Computed values

TiSnTe4 in P3m1; r2SCAN+D3(BJ) (remark: without LO-TO splitting); maximum zone-center phonon frequency (no LO-TO splitting) 237 cm⁻¹
ZrTiSnS6 in P3m1; rVV10 (remark: without LO-TO splitting); maximum zone-center phonon frequency (no LO-TO splitting) 348 cm⁻¹
wurtzite SiC; PBEsol (remark: without LO-TO splitting); maximum zone-center phonon frequency (no LO-TO splitting) 826 cm⁻¹; vs measured: SiC (3C (zinc blende), F-43m): highest zone-centre phonon 797.5 cm⁻¹ (292 K, FTIR reflectance)
TaO in R-3m, at 4 GPa; MACE-MPA-0 (machine-learned potential) (remark: without LO-TO splitting); maximum zone-center phonon frequency (no LO-TO splitting) 349 cm⁻¹